Computed values

According to r2SCAN, Ru₂BaO₆ (P-31m) has a largest local moment of 1.60 μ_B and a volume magnetization μ0M of 0.52 T.
According to r²SCAN+rVV10, Ni2O(CN2) (P-6m2) has a maximum altermagnetic splitting ΔE_max of 0.27 eV, an avg. altermagnetic splitting ΔE_avg of 0.039 eV and an energy of the lowest non-altermagnetic order relative to the lowest altermagnetic order of 33.1 meV per magnetic atom.
At the r2SCAN level, Rh₅Sr₈ (Pm-3m) shows a theoretical density of 5.29 g cm⁻³, an energy relative to competing phases of 113 meV/atom, an energy of cohesion of 3.30 eV per atom and an electronic DOS g(EF) of 0.84 per eV per atom.
According to r2SCAN, ZnMg₂Li₃N₃ (Imm2) has a theoretical density of 3.27 g cm⁻³, an energy relative to competing phases of -1 meV/atom and an energy of cohesion of 3.32 eV per atom.
According to r2SCAN, SnNiMg₂ (P6₃/mmc) has a theoretical density of 5.18 g cm⁻³, an energy relative to competing phases of 31 meV/atom, an energy of cohesion of 3.05 eV per atom and an electronic DOS g(EF) of 0.28 per eV per atom.
At the PBE level, CoHoO₃ (Pnma) shows a theoretical density of 8.70 g cm⁻³ and an energy relative to competing phases of 17 meV/atom.
According to r2SCAN, CsBeTaO4 (F-43m) has a theoretical density of 4.96 g cm⁻³, an energy relative to competing phases of 49 meV/atom and an energy of cohesion of 6.22 eV per atom.
At the r2SCAN level, VPt3 (Pm-3m) shows a calculated band gap of 0.00 eV.
According to r2SCAN, Sr2MnCd2As2O2 (I4/mmm) has an E_form of -1.50 eV per atom.
At the r²SCAN+rVV10 level, ZnRb₂F₄ (Pbam) shows a magnetic moment of 0.00 μB/atom.
According to r²SCAN+rVV10, YO₂H₂F (P-1) has a mean atomic volume of 9.7 Å³ per atom.
According to r²SCAN+rVV10, SnCdAg₂Se₄ (Pmn2₁) (without spin polarization) has a calculated minimum direct band gap of 0.23 eV.
According to r²SCAN+U, MnNaO₂ (P2₁/c) has a shear modulus G of 54.1 GPa and a Young's modulus of 130 GPa.
According to HSE06, Li₂SiO₃ (C2/c) has a calculated band gap of 7.38 eV.
According to r²SCAN+rVV10, NbYN₂I₂ (C2/m) has a magnetic moment of 0.00 μB/atom.
According to r2SCAN, Ca4NiO5 (R-3m) has a calculated minimum direct band gap of 2.91 eV.
According to r2SCAN, V5IrBeSi (Pmm2) (no spin) has a theoretical density of 8.07 g cm⁻³, an energy of cohesion of 5.35 eV per atom and an electronic DOS g(EF) of 0.423 per eV per atom.
According to r2SCAN, NiLiO₂ (C2/c) has a mean atomic volume of 8.4 Å³ per atom.
At the r2SCAN level, Sn₄ZrSc (I4₁md) shows a magnetic moment of 0.00 μB/atom.
At the r²SCANh level, PdK₂F₄ (C2/m) shows a magnetic moment of 0.00 μB/atom.
At the r2SCAN level, Hf₂SrRaO₆ (Imm2) shows a mean atomic volume of 14.4 Å³ per atom.
According to r²SCAN+rVV10, anti-Ruddlesden-Popper Ca4Sb2O (I4/mmm) has a calculated minimum direct band gap of 1.51 eV.
According to a learned potential, on a structure that the potential relaxed and DFT didn't, Ni₂Co₃Ca (P6/mmm) has a volume after relaxation with a machine-learning interatomic potential instead of DFT of 13.87 Å³ per atom, a formation energy from a machine-learning potential on its own relaxed structure without DFT relaxation of 0.041 eV per atom and a ΔE_MLIP vs. competing phases (MLIP-relaxed, not DFT-relaxed) of 110 meV/atom.
When Fe3S4 (Fd-3m) is measured, the volume is 17.20 Å³/atom (diffraction). At the PBE level, Fe₃S₄ (Fd-3m) shows a mean atomic volume of 15.2 Å³ per atom.
At the r²SCAN+D4 level, C3H3S2I (P-1) shows an energy relative to competing phases of 162 meV/atom.
According to r2SCAN, CuZrB (Pmmm) has a magnetic moment of 0.00 μB/atom.
Experimentally, KHF2 (I4/mcm) has a volume of 13.68 Å³/atom (diffraction). According to r2SCAN, KHF₂ (Cmc2₁) has a mean atomic volume of 13.5 Å³ per atom.
At the r2SCAN level, Rb2Sn2O3 (R-3m) shows a theoretical density of 4.62 g cm⁻³ and an energy relative to competing phases of -70 meV/atom.
According to r2SCAN, ZnPt₂W (P4/mmm) has a mean atomic volume of 14.8 Å³ per atom.
At the PBEsol level, Zn₂PdCo (Fm-3m) shows an E_form of -0.24 eV per atom.
At the r2SCAN level, Hf₂ULiN₄ (I4/mmm) shows an E_form of -1.60 eV per atom.
According to r2SCAN, LuSbO4 (I41/a) has a theoretical density of 8.26 g cm⁻³ and an energy of cohesion of 5.58 eV per atom.